Calculated properties

- scandium gallium bismuth oxide (ScGaBi$_{2}$O$_{6}$) [R3], [11$\bar{2}$0] axis strained by +1.6%, remaining dimensions unchanged: DFT (PBE) E$_{strained}$ − E$_{unstrained}$ 1.782 meV atom⁻¹, applied uniaxial stress (σ > 0 for tension) 3.046 GPa
- magnesium zinc oxide (MgZn$_{6}$O$_{7}$) [R3m], +1% (0001) biaxial strain: rigid-ion Morse (force field) V/N 11.9 Å3/atom
- scandium tantalum niobium nitride (Sc$_{2}$TaNbN$_{4}$) [P3m1], at 5 GPa: DFT (PBE) V/N 10.8 Å3/atom
- iron arsenide (FeAs$_{2}$) [Pnnm]: DFT (PBEsol) V/N 14.7 Å3/atom [expt.: volume 15.24 Å³/atom (diffraction)]
- CsPbFBr2 [P4/mmm], -1.5% uniaxial strain along [110]: rev-vdW-DF2 direction-averaged hole mass m$_{h}$ (harmonic mean) 0.220 m_0, E$_{strained}$ − E$_{unstrained}$ 0.418 meV atom⁻¹, applied uniaxial stress (σ > 0 for tension) -0.246 GPa
- Nb-Ni-In compound NbNi$_{2}$In [P4/mmm]: DFT (PBEsol) V/N 14.8 Å3/atom
- CsGeBrCl2 [P4/mmm]: PET-OMat-S (machine-learned potential) C$_{44}$ 8.50 GPa, Poisson's ratio ν$_{H}$ in the Hill approximation 0.281, polycrystalline longitudinal elastic wave velocity v$_{l}$ 3.382 km s⁻¹, speed of sound (shear waves, polycrystal) 1.866 km s⁻¹, Debye temperature derived from elastic moduli 194.5 K
- lithium nickel vanadium fluoride (Li$_{2}$NiVF$_{7}$) [Imma]: PBE+U V/N 12.1 Å3/atom